First-principles data

Al₃InAs₃Sb [#156]; BEEF-vdW (remark: without LO-TO splitting); highest zone-center phonon frequency 360 cm⁻¹
rhodium niobium oxide RhNbO₄ [#109]; DFT (PBEsol) (remark: without LO-TO splitting); highest zone-center phonon frequency 812 cm⁻¹
CsErS2 [R-3m], -1.2% biaxial strain in the (0001) plane; DFT (PBEsol) (remark: without LO-TO splitting); highest zone-center phonon frequency 265 cm⁻¹
ZrSrP₂O₈ [#147]; DFT (PBEsol) (remark: without LO-TO splitting); highest zone-center phonon frequency 1187 cm⁻¹
GaInBi₂ intermetallic [#160]; DFT (r2SCAN) (remark: without LO-TO splitting); highest zone-center phonon frequency 177 cm⁻¹
SnHf₂SSe₅ [#156]; rVV10 (remark: without LO-TO splitting); highest zone-center phonon frequency 280 cm⁻¹
C40 VSi₂ [#180]; DFT (r2SCAN) (remark: without LO-TO splitting); highest zone-center phonon frequency 428 cm⁻¹
NaCdCl3 [Pm-3m]; DFT (PBEsol) (remark: without LO-TO splitting); highest zone-center phonon frequency 266 cm⁻¹
Sn₃GeS₂Se₆ [#156], -0.8% biaxial strain in the (0001) plane; r2SCAN+D3(BJ) (remark: without LO-TO splitting); highest zone-center phonon frequency 338 cm⁻¹
lanthanum lutetium indium nitride La₅LuIn₂N₂ [#139]; hybrid DFT (HSE06) (remark: without LO-TO splitting); highest zone-center phonon frequency 397 cm⁻¹
CsCl-type CoSi [Pm-3m]; DFT (PBEsol) (remark: without LO-TO splitting); highest zone-center phonon frequency 282 cm⁻¹ [experimental value: CoSi (P213): highest zone-centre phonon 420 cm⁻¹ (single crystal, infrared reflectivity)]
strontium silver phosphide SrAgP [#194]; DFT (PBEsol) (remark: without LO-TO splitting); highest zone-center phonon frequency 254 cm⁻¹